Simulation summary

fergusonite gadolinium orthotantalate (space group #15) was studied in HISS, where its calculated widest gap near the Fermi level equals 6.462 eV, its calculated gap between filled and empty levels equals 6.462 eV and its largest spin moment on one atom equals 6.938 μB.
Within hybrid DFT (HSE06), Ga substituting for Zn in ZnIn2SnAs4 (space group I-42m) (1 in 4) is found to have a calculated widest gap near the Fermi level of 0.296 eV and a calculated gap between filled and empty levels of 0.000 eV.
AuAlS₂ (space group #13) was studied in DD-PBE0, where its calculated widest gap near the Fermi level equals 1.272 eV and its calculated gap between filled and empty levels equals 1.272 eV.
Sr2ScTaO6 (space group C2/m) was studied in DD-r2SCANH, where its calculated widest gap near the Fermi level equals 5.986 eV and its calculated gap between filled and empty levels equals 5.986 eV.
Within hybrid DFT (HSE06), phosphorus-site germanium (Ge_P) (site 5 of 6) in InGa₄BP₆ (space group #156) (1 in 24) (remark: doubtful) is found to have a calculated widest gap near the Fermi level of 0.678 eV.
Within DFT (r2SCAN), Sb substituting for Se in Cd4AsSe2I (space group I-42m) (1 in 8) is found to have a calculated widest gap near the Fermi level of 0.652 eV and a calculated gap between filled and empty levels of 0.000 eV.
Within DD-RSH-CAM, BaAgAuS₂ (space group #12) is found to have a calculated widest gap near the Fermi level of 1.923 eV and a calculated gap between filled and empty levels of 1.923 eV.
Within hybrid DFT (HSE06), titanium-site hafnium (Hf_Ti) in Rb₂Cu₂TiS₄ (space group #132) (1 in 4) is found to have a calculated widest gap near the Fermi level of 2.767 eV and a calculated gap between filled and empty levels of 2.767 eV. In the lab, undoped Rb2Cu2TiS4 (P42/mcm) shows a band gap of 2.19 eV (optical absorption).
Neutral selenium on the tellurium site (Se_Te) (site 3 of 3) in WMo₃Se₅Te₃ (space group #6) (24-atom cell) was studied in r2SCAN+rVV10, where its calculated widest gap near the Fermi level equals 0.892 eV and its calculated gap between filled and empty levels equals 0.892 eV.
LaY3Sc4O12 (space group Pm) was studied in WC, where its calculated widest gap near the Fermi level equals 4.227 eV and its calculated gap between filled and empty levels equals 4.227 eV.
Within r2SCAN+rVV10, palladium-site copper (Cu_Pd) in Ba₄PdP₂ (space group #122) (1 in 4) is found to have a calculated widest gap near the Fermi level of 0.676 eV and a calculated gap between filled and empty levels of 0.000 eV.
Neutral cadmium on the mercury site (Cd_Hg) in CdHgZn₂Te₄ (space group #38) (32-atom cell) was studied in DD-RSH-CAM, where its calculated widest gap near the Fermi level equals 1.561 eV and its calculated gap between filled and empty levels equals 1.561 eV.
The neutral fluorine vacancy (V_F) in PbCo₂F₆ (space group #162) (27-atom cell) was studied in BLYP (remark: doubtful), where its calculated widest gap near the Fermi level equals 0.485 eV.
Within hybrid DFT (HSE06), neutral phosphorus on the arsenic site (P_As) (site 4 of 4) in In₃Al₃P₂As₄ (space group #156) (48-atom cell) is found to have a calculated widest gap near the Fermi level of 1.328 eV and a calculated gap between filled and empty levels of 1.328 eV.
Within hybrid DFT (HSE06), Ga4Al2PAs5 (space group R3) is found to have a calculated widest gap near the Fermi level of 1.670 eV and a calculated gap between filled and empty levels of 1.670 eV.
SrAgCrSe₃ (space group #11) was studied in hybrid DFT (HSE06), where its calculated widest gap near the Fermi level equals 0.920 eV, its calculated gap between filled and empty levels equals 0.920 eV and its largest spin moment on one atom equals 3.204 μB.
Within hybrid DFT (HSE06), zinc-site mercury (Hg_Zn) in sphalerite zinc monoselenide (1 in 27) is found to have a calculated widest gap near the Fermi level of 2.248 eV and a calculated gap between filled and empty levels of 2.248 eV. Experiment gives undoped ZnSe (zincblende, F-43m) a band gap of 2.82 eV (0 K).
The neutral hafnium vacancy (V_Hf) (site 1 of 2) in Hf₂Sn₂S₇Se (space group #156) (36-atom cell) was studied in TASK, where its calculated widest gap near the Fermi level equals 1.476 eV and its calculated gap between filled and empty levels equals 1.476 eV.
Within DFT (r2SCAN), sulfur-site selenium (Se_S) in AgCuHgSiS₄ (space group #82) (1 in 16) is found to have a calculated widest gap near the Fermi level of 0.564 eV and a calculated gap between filled and empty levels of 0.564 eV.
Se substituting for S (site 1 of 4) in In3GaS4 (space group P2/m) (1 in 16) was studied in vdW-DF-C09, where its calculated widest gap near the Fermi level equals 1.494 eV and its calculated gap between filled and empty levels equals 1.494 eV.
Within hybrid DFT (HSE06), SrCa5S6 (space group C2/m) is found to have a calculated widest gap near the Fermi level of 3.419 eV and a calculated gap between filled and empty levels of 3.419 eV.
Phosphorus-site arsenic (As_P) in chalcopyrite cadmium germanium diphosphide (space group #122) (1 in 16) was studied in hybrid DFT (HSE06), where its calculated widest gap near the Fermi level equals 1.621 eV and its calculated gap between filled and empty levels equals 1.621 eV. When undoped CdGeP2 (chalcopyrite, I-42d) is measured, the band gap is 1.8 eV (298 K).
Within HISS, nitrogen-site fluorine (F_N) in pyrite-type GeN₂ (1 in 16) is found to have a calculated widest gap near the Fermi level of 4.191 eV and a calculated gap between filled and empty levels of 4.191 eV.
Within hybrid DFT (HSE06), bromine-site sulfur (S_Br) in LiBrF₄ (space group #82) (25% S) is found to have a calculated widest gap near the Fermi level of 3.493 eV, a calculated gap between filled and empty levels of 3.493 eV, a net spin moment of the cell of 1 μB and a largest spin moment on one atom of 0.339 μB.
ordered Ga₀.₅Al₀.₅Sb (space group #160) was studied in hybrid DFT (HSE06), where its calculated widest gap near the Fermi level equals 1.163 eV and its calculated gap between filled and empty levels equals 1.163 eV.
CdC2O4 (space group P21/c) was studied in hybrid DFT (HSE06), where its calculated widest gap near the Fermi level equals 5.235 eV and its calculated gap between filled and empty levels equals 5.235 eV.
Niobium-site tantalum (Ta_Nb) in NbGaF₆ (space group #149) (1 in 6) was studied in hybrid DFT (HSE06), where its calculated widest gap near the Fermi level equals 4.918 eV and its calculated gap between filled and empty levels equals 4.918 eV.
Within HISS, a freestanding sheet of HfNAt is found to have a calculated widest gap near the Fermi level of 2.466 eV and a calculated gap between filled and empty levels of 2.466 eV.
Within hybrid DFT (HSE06), neutral interstitial sulfur (Sᵢ) in Ba₄Bi₂S (space group #12) (28-atom cell) is found to have a calculated widest gap near the Fermi level of 0.770 eV and a calculated gap between filled and empty levels of 0.770 eV.
Within hybrid DFT (HSE06), selenium-site phosphorus (P_Se) (site 1 of 2) in Ba₂SiSSe₃ (space group #11) (4.17% P) is found to have a calculated widest gap near the Fermi level of 1.828 eV, a calculated gap between filled and empty levels of 1.292 eV, a net spin moment of the cell of 1 μB and a largest spin moment on one atom of 0.405 μB.
Sulfur-site iodine (I_S) in NaLiH₂S₂ (space group #5) (1 in 8) was studied in SOGGA (remark: doubtful), where its calculated widest gap near the Fermi level equals 1.550 eV.
Within hybrid DFT (HSE06), strontium-site lutetium (Lu_Sr) in scheelite-type strontium tungsten oxide (25% Lu) is found to have a calculated widest gap near the Fermi level of 3.917 eV, a calculated gap between filled and empty levels of 1.123 eV and a net spin moment of the cell of 1 μB.